Calculated properties

We ran r²SCAN+U on layered perovskite Sr₂TiO₄ and found that its cell volume per atom is 13.6 Å^3/atom. Experiment gives it a volume of 13.58 Å³/atom (diffraction).
We ran r2SCAN meta-GGA on K2MnS6 [R-3] and found that its magnetic moment per atom is 0.00 μ_B/atom.
We ran r²SCAN+rVV10 on Tl4PbSe3 [P4/ncc] and found that its magnetic moment per atom is 0.00 μ_B/atom.
We ran r²SCAN0 on Al1 F6 La1 [R3̄m] and found that its magnetic moment per atom is 0.00 μ_B/atom.
When Os1 Si2 [C2/m] is calculated with r2SCAN meta-GGA, the bulk modulus K is 219 GPa.
We ran r2SCAN meta-GGA on Fe1 Lu1 Ni1 [Imma] and found that its mass density is 10.52 g/cm^3, its decomposition energy (negative if stable) is 44 meV/atom, its cohesive energy Ec is 4.81 eV/atom and its N(EF) is 0.68 per eV per atom.
When K2NaSe2Br [P63/mmc] is calculated with HSE06 hybrid DFT, the theoretical band gap is 2.20 eV.
When ordered MnSe₀.₅S₀.₅ [Pmc2₁] is calculated with r²SCAN+rVV10, the mass density is 4.03 g/cm^3, the decomposition energy (negative if stable) is 18 meV/atom and the cohesive energy Ec is 4.17 eV/atom.
We ran scattering in proportion to the density of states in r²SCAN with spin-orbit coupling on Cd1 Se4 Sn1 Tl2 [I4̄2m] (temperature: 300, doping: 20) and found that its n-type Seebeck coefficient S (n = 10²⁰ cm⁻³, T = 300 K, scattering rate ∝ DOS) is -46 uV/K and its Seebeck coefficient α at 300 K for 10²⁰ cm⁻³ hole doping with relaxation time τ ∝ 1/DOS is 48 uV/K.
When Fe1 Ni1 S1 [Cmcm] is calculated with r²SCAN+rVV10, the mass density is 5.39 g/cm^3, the cohesive energy Ec is 4.60 eV/atom and the N(EF) is 0.419 per eV per atom.
We ran r2SCAN meta-GGA on δ-TaN [Fm-3m] and found that its cell volume per atom is 10.6 Å^3/atom. In experiments on TaN (P6/mmm), the volume is 11.28 Å³/atom (diffraction).
When Cs6FeCrS6 [Cm] is calculated with r2SCAN meta-GGA (remark: the magnetic order is undecided), the maximum local magnetic moment is 3.48 Bohr magnetons, the magnetisation μ0M is 0.00 T and the energy of the lowest non-ferromagnetic order relative to the ferromagnetic state is -129 meV per magnetic atom.
We ran r2SCAN meta-GGA on SrAu2Si2 [I4/mmm] and found that its formation energy per atom is -0.52 eV/atom.
When C15 GdIr₂ is calculated with DFT (PBE), the cell volume per atom is 18.3 Å^3/atom. Experimentally, it has a volume of 17.93 Å³/atom (diffraction).
When Mg3TiCo4Ge4 [Pm] is calculated with r2SCAN meta-GGA, the mass density is 6.19 g/cm^3, the decomposition energy (negative if stable) is 61 meV/atom, the cohesive energy Ec is 3.95 eV/atom and the N(EF) is 0.48 per eV per atom.
When LiCuSbO4 [Imma] is calculated with r2SCAN meta-GGA, the cell volume per atom is 11.4 Å^3/atom.